Calculated properties

Crystal & Symmetry & Case & Method & Result & observed \\
\hline
Pb2HfSnO6 & P4/mmm & - & DFT (PBEsol) & lattice constant a 4.105 Å; lattice constant c 8.136 Å; density 9.780 g/cm³; mean distance to the nearest neighbour 2.207 Å & - \\
PtIrTi₂Si₄ & Pm, No. 6 & uniaxially strained by -0.5% along [010] & DFT (PBE) & lattice constant a 4.683 Å; lattice constant b 3.830 Å; lattice constant c 6.518 Å; density 8.457 g/cm³; mean distance to the nearest neighbour 2.412 Å; shortest distance from Ti to its first shell of neighbours 2.386 Å & - \\
Ge₂Sb₂O₅ & P3̄m1, No. 164 & - & rev-vdW-DF2 & lattice constant a 3.464 Å; lattice constant c 12.78 Å; density 5.863 g/cm³; mean distance to the nearest neighbour 2.298 Å & - \\
BaSrZr2O6 & P4/mmm & +2.4% uniaxial strain along [001] & DFT (r2SCAN) & lattice constant a 5.883 Å; lattice constant c 4.277 Å; density 5.646 g/cm³; mean distance to the nearest neighbour 2.264 Å; shortest distance from Zr to its first shell of neighbours 2.080 Å; longest distance from Zr to its first shell of neighbours 2.139 Å & - \\
LiNiPtO4 & Pmc21 & - & PBE+U & lattice constant a 3.041 Å; lattice constant b 4.969 Å; lattice constant c 9.705 Å & - \\
NiCo₃Si₄ & R3, No. 146 & -0.75% biaxial strain parallel to (0001) & DFT (PBEsol) & lattice constant a 6.169 Å; lattice constant c 7.694 Å; density 6.834 g/cm³; mean distance to the nearest neighbour 2.296 Å; shortest distance from Si to its first shell of neighbours 2.286 Å; longest distance from Si to its first shell of neighbours 2.736 Å & - \\
Si₂COS & Cc, No. 9 & uniaxially strained by -0.8% along [010] & DFT (PBEsol) & lattice constant a 9.334 Å; lattice constant b 6.126 Å; lattice constant c 5.452 Å; density 2.480 g/cm³; mean distance to the nearest neighbour 1.784 Å; shortest distance from O to its first shell of neighbours 1.640 Å & - \\
V₂CaSrO₆ & Cmcm, No. 63 & - & PBE+U & lattice constant a 7.770 Å; lattice constant b 7.680 Å; lattice constant c 7.790 Å & - \\
AlZnScO₄ & R3m, No. 160 & +1% biaxial strain parallel to (0001) & DFT (PBEsol) & lattice constant a 3.250 Å; lattice constant c 25.05 Å; density 4.375 g/cm³; mean distance to the nearest neighbour 1.928 Å; shortest distance from Zn to its first shell of neighbours 1.950 Å; longest distance from Zn to its first shell of neighbours 1.987 Å & - \\
MnTiCaSrO₆ & Pmmm, No. 47 & - & DFT (PBEsol) & lattice constant a 3.825 Å; lattice constant b 5.360 Å; lattice constant c 5.373 Å; density 4.921 g/cm³; mean distance to the nearest neighbour 2.042 Å; shortest distance from Ti to its first shell of neighbours 1.913 Å & - \\
Co8InO13 & R-3 & - & PBE+U & lattice constant a 8.038 Å; lattice constant c 12.98 Å & - \\
SnHf₂O₆ & P3̄m1, No. 164 & external pressure of 2.5 GPa & DFT (PBEsol) & lattice constant a 3.519 Å; lattice constant c 8.895 Å; density 9.952 g/cm³; mean distance to the nearest neighbour 2.166 Å; shortest distance from Sn to its first shell of neighbours 2.173 Å; longest distance from Sn to its first shell of neighbours 2.248 Å & - \\
AlMn₆BSb & P6̄, No. 174 & non-spin-polarized & DFT (PBE) & lattice constant a 6.596 Å; lattice constant c 2.833 Å; density 7.611 g/cm³; mean distance to the nearest neighbour 2.274 Å & - \\
SrAl2PbO6 & P4/mmm & at 2 GPa & DFT (r2SCAN) & lattice constant a 3.774 Å; lattice constant c 7.447 Å; density 6.965 g/cm³; mean distance to the nearest neighbour 2.026 Å; mean distance from the Al site to its 6 nearest neighbours 1.879 Å & - \\
NiAs-type CrSb & - & non-spin-polarized & DFT (PBEsol) & lattice constant a 4.138 Å; lattice constant c 4.848 Å; density 8.026 g/cm³; mean distance to the nearest neighbour 2.552 Å & CrSb (NiAs type, P63/mmc): a = 4.127, c = 5.451 Å (298 K); CrSb (hexagonal, P63/mmc): density 7.11 g/cm³ (298 K) \\
SnZnO₃ & C2/m, No. 12 & uniaxially strained by +1.5% along [001] & DFT (PBE) & lattice constant a 12.97 Å; lattice constant b 3.274 Å; lattice constant c 6.267 Å; density 5.990 g/cm³; mean distance to the nearest neighbour 1.991 Å; shortest distance from O to its first shell of neighbours 1.939 Å & - \\
ReY₂EuC₇ & Cmcm, No. 63 & - & PBE+U & lattice constant a 3.799 Å; lattice constant b 18.88 Å; lattice constant c 8.020 Å & - \\
CaMgCl₄ & - & two-dimensional structure & DFT (PBE) & lattice constant a 3.878 Å; lattice constant b 6.775 Å; mean distance to the nearest neighbour 2.576 Å; height between the outermost atoms 2.827 Å & - \\
RbSO₂F & P2₁/m, No. 11 & +1% biaxial strain parallel to (001) & DFT (PBEsol) & lattice constant a 4.773 Å; lattice constant b 5.988 Å; lattice constant c 7.090 Å; density 2.888 g/cm³; mean distance to the nearest neighbour 1.831 Å; shortest distance from S to its first shell of neighbours 1.477 Å & RbSO2F (P21/m): a = 7.175, b = 5.859, c = 4.842 Å (on the paper's own axes) \\
Eu3Ni6Si2 & Im-3m & - & PBE+U & lattice constant a 8.981 Å & - \\
Pt₅Ba & P6/mmm, No. 191 & +0.5% biaxial strain parallel to (112̄0) & DFT (PBEsol) & lattice constant a 5.546 Å; lattice constant c 4.318 Å; density 16.15 g/cm³; mean distance to the nearest neighbour 2.768 Å; shortest distance from Ba to its first shell of neighbours 3.186 Å; longest distance from Ba to its first shell of neighbours 3.514 Å & unstrained Pt5Ba (CaCu5 type, P6/mmm): a = 5.505, c = 4.337 Å (X-ray powder diffraction), density 16.21 g/cm³ (X-ray density, X-ray powder diffraction) \\
ZnSiS3 & R3c & +1% uniaxial strain along [0001] & DFT (PBE) & lattice constant a 6.069 Å; lattice constant c 16.41 Å; density 3.611 g/cm³; mean distance to the nearest neighbour 2.295 Å; shortest distance from Si to its first shell of neighbours 2.262 Å; longest distance from Si to its first shell of neighbours 2.515 Å & - \\
Al₄Ga₂N₃Sb₃ & P3m1, No. 156 & external pressure of 1.5 GPa & r²SCAN+rVV10 & lattice constant a 3.108 Å; lattice constant c 24.61 Å; density 5.282 g/cm³; mean distance to the nearest neighbour 2.197 Å; shortest distance from N to its first shell of neighbours 1.864 Å; longest distance from N to its first shell of neighbours 2.076 Å & - \\
NiPdPt₂Si₄ & Pm, No. 6 & - & DFT (PBEsol) & lattice constant a 5.426 Å; lattice constant b 3.519 Å; lattice constant c 5.894 Å; density 9.852 g/cm³; mean distance to the nearest neighbour 2.372 Å; β of the conventional cell 90.12 ° & - \\